lithium lanthanum selenide (LiLaSe2) [#164]; GW (G0W0 from HSE06); calculated E_g: 2.97 eV
Mn-Co-Sn compound Mn2CoSn [#216], +2.4% strain along the [111] axis, no transverse cell relaxation; HSE03; calculated E_g: 0.00 eV
cobalt iridium nickel silicide (Co5IrNi2Si4) [#121]; r2SCAN+rVV10; calculated E_g: 0.00 eV
TaNiGe2 [P4/mmm]; rev-vdW-DF2; calculated E_g: 0.00 eV
Nb-W-Mo-Mn compound NbWMoMn [#44]; TM; calculated E_g: 0.00 eV
CaAl2C2 [P-3m1]; PBE0; calculated E_g: 2.27 eV
Sc2GeO5 [#36], keeping the Sc2SiO5 lattice; DFT (PBEsol); calculated E_g: 3.50 eV
SnGeO4 [#65], -1.5% equibiaxial strain in (001); HSE06 hybrid DFT; calculated E_g: 3.12 eV
potassium hafnium iodide (K2HfI6) [#148]; DD-r2SCANH; calculated E_g: 4.14 eV
Ga5PAs3Sb [R3m]; HSE06 hybrid DFT; calculated E_g: 0.50 eV
Hg2AuBSe2S2 [#31]; HLE17; calculated E_g: 0.85 eV
GaTa2C MAX phase; DFT-LDA; calculated E_g: 0.00 eV
cesium lithium chloride (CsLi2Cl3) [#115]; MS0; calculated E_g: 6.33 eV
Hg2Cd4STe5 [#156]; M08-HX; calculated E_g: 2.47 eV
indium gallium aluminum antimonide (InGa3Al4Sb8) [#160]; HSE06 hybrid DFT; calculated E_g: 0.86 eV
VMoSi2C4 [P3m1], on the lattice of WMoSi2C4; HSE06 hybrid DFT; calculated E_g: 0.00 eV
vanadium tantalum oxide (VTaO4) [#109]; HSE06 hybrid DFT; calculated E_g: 2.79 eV
Os2Mn2YLaP4 [#21]; r2SCAN meta-GGA; calculated E_g: 0.00 eV
zincblende MgSe [#216]; HSE06 hybrid DFT; calculated E_g: 3.62 eV [lab value: band gap = 4.0 eV (zincblende)]
Ti2ZrSSe5 [#8]; HSE06 hybrid DFT (remark: doubtful); calculated E_g: 0.39 eV
Ga2AlNAs2 [#44], +0.75% uniaxial deformation along [100]; HSE06 hybrid DFT; calculated E_g: 0.48 eV
wurtzite ZnTe [#186], +3% uniaxial deformation along [0001]; HSE06 hybrid DFT; calculated E_g: 2.04 eV [lab value: ZnTe (P63mc): band gap = 2.3 eV (nanostructure, micro-photoluminescence of single nanowires at room temperature)]
Hf2SSe2Te [#6]; r2SCAN+D3(BJ) (remark: doubtful: the gap is so narrow that the bands may be crossed or inverted); calculated E_g: 0.12 eV
BaSrCd2O2S2 [P3m1]; HSE06 hybrid DFT; calculated E_g: 3.05 eV